{"formula": "monoclinic ordered In0.25Ga0.75As0.25Sb0.75", "sg": "Pm, no. 6", "xc": "LDA", "V/N [Å^3/atom]": 27.8}
{"formula": "Cu2Sn2As3Sb", "sg": "C2", "xc": "LDA", "V/N [Å^3/atom]": 24.5}
{"formula": "Eu4SeTe3", "sg": "R-3m", "xc": "r²SCAN", "V/N [Å^3/atom]": 33.5}
{"formula": "AuAgSn4", "sg": "P2/m", "xc": "vdW-DF-cx", "V/N [Å^3/atom]": 25.7}
{"formula": "tetragonal ordered Hf0.5Ti2.5Fe2Ni", "sg": "I4/mmm, no. 139", "xc": "r²SCAN", "V/N [Å^3/atom]": 13.3}
{"formula": "rhombohedral Mg2Cd5S7", "sg": "R3m, no. 160", "xc": "MACE-MPA-0+D3(BJ) (machine-learned potential)", "V/N [Å^3/atom]": 24.4}
{"formula": "orthorhombic CaCoAgGe2", "sg": "F222, no. 22", "xc": "HSE", "remark": "doubtful", "V/N [Å^3/atom]": 19.3}
{"formula": "orthorhombic ordered In0.75Al0.25P0.25As0.75", "sg": "Pmm2, no. 25", "case": "external pressure of 2 GPa", "xc": "GGA-PBEsol", "V/N [Å^3/atom]": 25.2}
{"formula": "Rh4Ni", "sg": "I4/m", "xc": "HSE03", "V/N [Å^3/atom]": 13.0}
{"formula": "hexagonal Ca2PtAuP2", "sg": "P-6m2, no. 187", "case": "ε_biax = +3% in the (001) plane", "xc": "SevenNet-0 (machine-learned potential)", "V/N [Å^3/atom]": 21.4}
{"formula": "rhombohedral Y2ZnGeO6", "sg": "R-3, no. 148", "xc": "GGA-PBEsol", "V/N [Å^3/atom]": 11.1}
{"formula": "orthorhombic BaTl2", "sg": "Imma, no. 74", "xc": "HSE", "V/N [Å^3/atom]": 34.5}
{"formula": "CaAuAs", "sg": "Cmc21", "xc": "rev-vdW-DF2", "V/N [Å^3/atom]": 22.4}
{"formula": "hexagonal YZr3", "sg": "P-6m2, no. 187", "xc": "HSE", "V/N [Å^3/atom]": 25.4}
{"formula": "tetragonal PtCu4", "sg": "I4/m, no. 87", "xc": "HSE", "V/N [Å^3/atom]": 12.7}
{"formula": "orthorhombic Bi2WO6", "sg": "Aea2, no. 41", "case": "external pressure of 6 GPa", "xc": "GGA-PBEsol", "V/N [Å^3/atom]": 12.9, "measured": "Bi2WO6 (Pca21) at ambient pressure: volume = 13.53 Å³/atom (296 K, diffraction)"}
{"formula": "triclinic InAu2Bi", "sg": "P1, no. 1", "xc": "PET-OMAD-S (machine-learned potential)", "V/N [Å^3/atom]": 22.1}
{"formula": "Zn9Li", "sg": "P4/mmm", "xc": "GGA-PBEsol", "V/N [Å^3/atom]": 14.2}
{"formula": "hexagonal Mg4IrPtAl2", "sg": "P-6m2, no. 187", "xc": "r²SCAN", "V/N [Å^3/atom]": 17.6}
{"formula": "orthorhombic Sc4Se3SCl4", "sg": "Fmm2, no. 42", "xc": "LDA", "V/N [Å^3/atom]": 22.6}
{"formula": "Tl2PdCl3Br", "sg": "Amm2", "case": "+1.6% uniaxial strain along [001]", "xc": "r²SCAN", "V/N [Å^3/atom]": 32.0}
{"formula": "Ta10CoRh", "sg": "I4/mmm", "xc": "HSE", "V/N [Å^3/atom]": 17.0}
{"formula": "AlP", "sg": "P42/mnm", "case": "+1.5% biaxial strain in the (100) plane", "xc": "GGA-PBEsol", "V/N [Å^3/atom]": 21.6}
{"formula": "cubic Laves phase TiCo2", "xc": "SevenNet-0 (machine-learned potential)", "V/N [Å^3/atom]": 12.3, "measured": "volume = 12.55 Å³/atom (diffraction)"}